Calculated properties

CuSnSbSe3 (space group P21/m), neutral Sn interstitial, 24-atom cell, from the pure elements | rev-vdW-DF2 (remark: doubtful: it includes the strain energy of another functional's geometry) | formation energy 0.71 eV
trigonal Cs3Sb2Cl9 (space group P-3m1), Cd(Sb), 25% Cd doping | DFT-LDA (remark: doubtful) | calculated widest gap near the Fermi level 2.461 eV [measured: undoped Cs3Sb2Cl9 (P-3m1): optical gap = 2.86 eV (295 K, UV-vis absorption)]
Sb2 Te3 (space group Fdd2) | r2SCAN meta-GGA (remark: doubtful: it relaxed to a cell whose proportions differ from the given one's by over 8%; without LO-TO splitting) | highest zone-center phonon frequency 165 cm⁻¹ [measured: Sb2 Te3 (rhombohedral): highest zone-centre phonon = 165 cm⁻¹ (A1g mode)]
Al1 Ga4 La2 Pt3 (space group P-4m2) | r²SCAN+SOC | density of states within about 0.4 eV of the Fermi level 0.529 states/eV per atom